{"compound": "cubic TbAs", "space_group": "Fm-3m, #225", "method": "r2SCAN", "volume per atom [A^3/atom]": 24.8, "lab value": "volume = 24.69 Å³/atom (diffraction)"}
{"compound": "tetragonal PuTe2", "space_group": "P4/nmm, #129", "method": "r²SCAN+rVV10", "volume per atom [A^3/atom]": 29.7}
{"compound": "Cs3In2I7", "space_group": "I4/mmm", "method": "r²SCAN+rVV10", "volume per atom [A^3/atom]": 46.5}
{"compound": "LuAuGe", "space_group": "P63mc", "method": "r2SCAN", "volume per atom [A^3/atom]": 19.9, "lab value": "volume = 19.68 Å³/atom (diffraction)"}
{"compound": "orthorhombic Sr3P4", "space_group": "Fdd2, #43", "method": "r²SCAN+rVV10", "volume per atom [A^3/atom]": 25.7, "lab value": "volume = 25.90 Å³/atom (diffraction)"}
{"compound": "monoclinic ZnAu2F8", "space_group": "P21/c, #14", "method": "r2SCAN", "volume per atom [A^3/atom]": 14.0, "lab value": "volume = 14.07 Å³/atom (diffraction)"}
{"compound": "orthorhombic HgC10N2H8Br2", "space_group": "Cmmm, #65", "method": "r²SCAN+rVV10", "volume per atom [A^3/atom]": 12.3, "lab value": "volume = 12.59 Å³/atom (296 K, diffraction)"}
{"compound": "monoclinic MgIrO4", "space_group": "P21/c, #14", "method": "r2SCAN", "volume per atom [A^3/atom]": 10.8}
{"compound": "Ti4N3", "space_group": "Cmmm", "method": "r2SCAN", "volume per atom [A^3/atom]": 10.7}
{"compound": "LiFePO4", "space_group": "Cmcm", "method": "r²SCAN+U", "volume per atom [A^3/atom]": 10.1, "lab value": "LiFePO4 (Pnma): volume = 10.39 Å³/atom (293 K, diffraction)"}
{"compound": "monoclinic GdY3O6", "space_group": "C2, #5", "method": "r2SCAN", "volume per atom [A^3/atom]": 15.1}
{"compound": "monoclinic SrSnSiO5", "space_group": "C2/c, #15", "method": "r2SCAN", "volume per atom [A^3/atom]": 12.9}
{"compound": "cubic Ba2CrSbO6", "space_group": "Fm-3m, #225", "method": "r²SCAN+U", "volume per atom [A^3/atom]": 13.1}
{"compound": "KFe(SO4)2", "space_group": "C2/m", "method": "r²SCAN+U", "volume per atom [A^3/atom]": 13.8, "lab value": "volume = 13.74 Å³/atom (diffraction)"}
{"compound": "orthorhombic BaLaAuSe2S", "space_group": "Cmcm, #63", "method": "r²SCAN+rVV10", "volume per atom [A^3/atom]": 27.0}
{"compound": "monoclinic BiMoO4F", "space_group": "C2/m, #12", "method": "r2SCAN", "volume per atom [A^3/atom]": 17.7}
{"compound": "tetragonal AgCu2TaS4", "space_group": "P-42m, #111", "method": "r2SCAN", "volume per atom [A^3/atom]": 22.9}
{"compound": "tetragonal Cu2GaAlSe4", "space_group": "I-4, #82", "method": "r2SCAN", "volume per atom [A^3/atom]": 21.7}
{"compound": "monoclinic CaVF5", "space_group": "C2/c, #15", "method": "r²SCAN+U", "volume per atom [A^3/atom]": 14.5}
{"compound": "monoclinic Sr2NbMoO6", "space_group": "C2/m, #12", "method": "r²SCAN+U", "volume per atom [A^3/atom]": 13.1}
{"compound": "monoclinic OsSbS", "space_group": "P21/c, #14", "method": "r2SCAN", "volume per atom [A^3/atom]": 18.7}
{"compound": "orthorhombic KLi2BO3", "space_group": "Pnma, #62", "method": "r2SCAN", "volume per atom [A^3/atom]": 11.6, "lab value": "volume = 11.82 Å³/atom (diffraction)"}
{"compound": "monoclinic LaScGe2O7", "space_group": "C2, #5", "method": "r2SCAN", "volume per atom [A^3/atom]": 13.7}
{"compound": "Ag3AsS3", "space_group": "R3c", "method": "r2SCAN", "volume per atom [A^3/atom]": 21.7, "lab value": "volume = 20.83 Å³/atom (35 K, diffraction)"}